Formula & Space group & Case & Functional & Mean atomic volume [Å3/atom] & experiment \\
\hline
Cr3Ru5B2 & P4/mbm & - & DFT (PBE) & 12.1 & - \\
In2Ge2O7 & Fd-3m & +1.2% uniaxial strain along [110] & hybrid DFT (HSE06) & 10.5 & unstrained In2Ge2O7 (C2/m): volume 12.54 Å³/atom (diffraction) \\
Al3 Hf3 Pd2 & P-62m, #189 & uniaxially strained by -1% along [1-100] & HSE12s & 18.3 & - \\
Bi1 Na1 O8 W2 & C2/m, #12 & - & hybrid DFT (HSE06) & 13.6 & - \\
Nb1 Pd8 Ti1 & P4/m, #83 & at 2 GPa & PET-MAD-S 1.6 (machine-learned potential) & 15.0 & - \\
Pt2Ni3Pb4 & P3m1 & at 9 GPa & HSEsol & 17.1 & - \\
Ca3 Nd1 Pd4 & P4/mmm, #123 & - & DFT (r2SCAN) & 22.1 & - \\
Al1 Hf2 Zn1 & P4/mmm, #123 & - & DFT (r2SCAN) & 18.1 & - \\
Ag1 Pt5 & P4/mmm, #123 & (100)-plane biaxial strain: +0.8% & DFT (r2SCAN) & 15.7 & - \\
In7P4As3 & R3m & R3m order with 14% unlike pairs & GFN1-xTB (tight binding) & 27.2 & - \\
Mo1 Nb2 S8 Ta1 & Pmm2, #25 & at 1.5 GPa & rev-vdW-DF2 & 18.4 & - \\
Fr2NaLiSe2 & P-4m2 & +1.5% uniaxial strain along [100] & DFT (r2SCAN) & 33.0 & - \\
Al1 Ga1 N6 Y4 & C2/m, #12 & - & hybrid DFT (HSE06) & 12.8 & - \\
C$_{12}$H$_6$N$_2$O$_2$S & P2$_1$/c, #14 & at 2 GPa & HSE06+D3 & 9.8 & C12H6N2O2S (P21/c) at ambient pressure: volume 10.99 Å³/atom (120 K, diffraction) \\
FeCo2PtN & P4/mmm & - & DFT (PBEsol) & 10.7 & - \\
Co1 Ir2 Zr4 & R-3m, #166 & at 4 GPa & DFT (PBEsol) & 18.3 & - \\
HfZrTiS6 & Cm & - & r2SCAN+D3(BJ) & 21.4 & - \\
Cs1 N2 O8 Ta1 & C2/m, #12 & - & DFT (PBEsol) & 14.0 & - \\
B4 Nb1 & Immm, #71 & - & N12 & 9.0 & - \\
Cd1 O5 Zn4 & I4/mmm, #139 & (001)-plane biaxial strain: -2% & hybrid DFT (HSE06) & 10.5 & - \\
Ni3 Te2 & Cmcm, #63 & - & BEEF-vdW & 17.0 & Ni3 Te2 (P21/m): volume 17.41 Å³/atom (diffraction) \\
Ga2 Ni4 Sc1 Ta1 & P-6m2, #187 & - & DFT (PBEsol) & 13.6 & - \\
Ir1 Pt3 W4 & Fmm2, #42 & uniaxially strained by -1.6% along [010] & DFT (PBEsol) & 14.8 & - \\
Hf2 La1 Na1 O6 & P4/mmm, #123 & - & MACE-MPA-0 (machine-learned potential) & 13.8 & - \\